Calculated properties

Ti2ZnN in P63/mmc, +2% biaxial strain in the (0001) plane by PBEsol => volume 13.2 Å³ per atom
Ta2Mo5Co in Pmmm by EAM (force field) => volume 15.7 Å³ per atom
EuMnAlIn2 in P4/mmm by rMS-RPBEl (remark: doubtful) => volume 24.2 Å³ per atom
TiNi6Pb in P4/mmm by rMS-RPBEl => volume 12.5 Å³ per atom
Pd8Ni3Pt in P1, +1.6% strain applied along the [100] axis by PBEsol => volume 13.8 Å³ per atom
AgSnBi in F-43m by PBEsol => volume 26.6 Å³ per atom
rhombohedral bismuth, (10-10)-plane biaxial strain: +2% by r²SCAN => volume 37.6 Å³ per atom [experimental value: unstrained Bi (R-3m): volume = 35.39 Å³/atom (diffraction)]
AgInTeS in I212121, +2% uniaxial strain along [100] by r²SCAN => volume 29.0 Å³ per atom
Pb4Sn2Se5Te in P3m1, at 6 GPa by MACE-MPA-0 (machine-learned potential) => volume 27.1 Å³ per atom
InGeP in P63mc by r²SCAN => volume 22.2 Å³ per atom
L12 TaCo3 in Pm-3m, +3% uniaxial strain along [111] by LDA => volume 11.5 Å³ per atom [experimental value: unstrained TaCo3 (Pm-3m): volume = 12.36 Å³/atom (diffraction)]
CrF6 in R-3, -0.75% biaxial strain in the (11-20) plane by rev-vdW-DF2 (remark: doubtful: two programs disagree under rev-vdW-DF2) => volume 12.6 Å³ per atom